Calculated properties

Nb2AlN3 [C2/m, No. 12] by DFT (PBEsol) -> minimum atomic pair distance r_min 2.011 angstrom
(100) MoGeSi surface [I4mm, No. 107], 4.9 Å thick layer by DFT (PBE) -> ⟨d_NN⟩ 2.504 angstrom, separation of the film's two opposite outermost atomic planes 3.649 angstrom, minimum atomic pair distance r_min 2.365 angstrom
(311) cubic SrF2 surface, 10.4 Å thick layer by DFT (PBE) -> CBM depth below vacuum 1.51 eV
YSc2N3 [Immm] by DFT (PBEsol) -> atomic volume 12.2 Å^3/atom
Cd4SSeTe2 [R3m], Sb substituting for Te (site 2 of 2), 1 in 8 by DFT (PBE) (remark: doubtful: the moment doesn't fit the electron count, so bands are partly filled on this k-mesh) -> total magnetic moment per cell 0.627 μ_B, largest single-site spin moment (m_max) 0.123 μ_B
ordered Mg0.5Cd0.5F2 [P4/mmm, No. 123], neutral point defect Vac_Mg, supercell size: 24 atoms by DFT (PBEsol) -> avg. 1NN radial relaxation around the defect (+ outward, − inward) 0.252 angstrom, maximum host-atom displacement Δr_max 0.253 angstrom
(100) Ga2AlAs3 surface [I-4m2, No. 119], 10.2 Å thick layer by DFT (LDA) -> valence band maximum below the vacuum level 5.25 eV
(100) AuTlSe2 surface [I-4m2, No. 119], 9.2 Å thick layer by DFT (PBEsol) -> DOS within ~0.2 eV of E_F 0.347 states/eV per atom
(110) c-BAs surface, 11.8 Å thick layer by HSE06@PBE -> computed direct band gap 2.082 eV; vs measured: bulk BAs (zinc blende, F-43m): smallest direct gap = 4.12 eV (300 K, spectroscopic ellipsometry)
MoSeTe [P63mc, No. 186], 2D slab, layer count 3 by rSCAN (remark: doubtful) -> CBM depth below vacuum 5.59 eV
Ge2SbInS5 [P3m1, No. 156], 2D slab, layer count 2 by HSE06@PBE (remark: doubtful) -> CBM depth below vacuum 4.57 eV
ordered Ta0.75Nb0.25C [Pm-3m, No. 221] by DFT (LDA) -> DOS within ~0.4 eV of E_F 0.334 states/eV per atom
ordered Hf0.5Ti0.5Si [R-3m, No. 166], point defect Nb_Ti, sublattice concentration 1/8 by DFT (PBEsol) -> a-axis lattice constant 3.751 angstrom, c-axis length 16.98 angstrom, ⟨d_NN⟩ (dopant site, 6-fold coordination) 2.556 angstrom, change in cell volume per atom 0.502 %
BiSb3Se2Te4 [Cm, No. 8] by PBE0@PBE (remark: doubtful: the step to a band edge, which was taken from another method's bands, may not hold here) -> computed band gap E_g 0.26 eV
(10-10) In6P3SbAs2 surface [P31m, No. 157], 12.8 Å thick layer by DFT (PBEsol) -> ⟨d_NN⟩ 2.566 angstrom, separation of the film's two opposite outermost atomic planes 11.42 angstrom, minimum atomic pair distance r_min 2.489 angstrom
cubic NaSbO3 [Fd-3m, No. 227], neutral point defect Vac_Na, 40-atom cell, μ_i = μ_i(pure element) by DFT (PBE) -> defect formation energy 3.98 eV
(100) anti-K2NiF4-type Ca4P2O surface, 8.9 Å thick layer by DFT (PBEsol) -> surface formation energy 0.87 J/m^2
(010) HfSiO4 surface [Cmmm, No. 65], 13.1 Å thick layer by HSE06@PBE -> valence band maximum below the vacuum level 8.50 eV
SnSi2O6 [C2/c, No. 15], neutral point defect Vac_Sn, supercell size: 36 atoms by DFT (PBEsol) (remark: doubtful) -> largest single-site spin moment (m_max) 0.801 μ_B
ordered LiTa0.5Nb0.5O3 [R3, No. 146] by DFT (LDA) -> computed band gap E_g 3.57 eV
CdAl2SnO6 [P-3m1, No. 164], neutral point defect Vac_O (next to 1 Al), 30-atom cell, μ_i = μ_i(pure element) by DFT (PBEsol) (remark: doubtful: it includes the strain energy of another functional's geometry) -> defect formation energy 1.84 eV
CsKSnCl6 [F-43m] by PET-MAD-S 1.6 (machine-learned potential) (remark: doubtful: the cell and its end members may not have kept one structure) -> ΔE_mix vs. Fm-3m Cs2SnCl6 and Fm-3m K2SnCl6 6.142 meV per atom
RuCoSi2 [P21], (100) surface, 9.1 Å film by DFT (LDA) -> DOS within ~0.2 eV of E_F 0.488 states/eV per atom
Cr3Si-type Nb3Pt, neutral point defect H_i, supercell size: 32 atoms by DFT (PBEsol) -> maximum host-atom displacement Δr_max 0.182 angstrom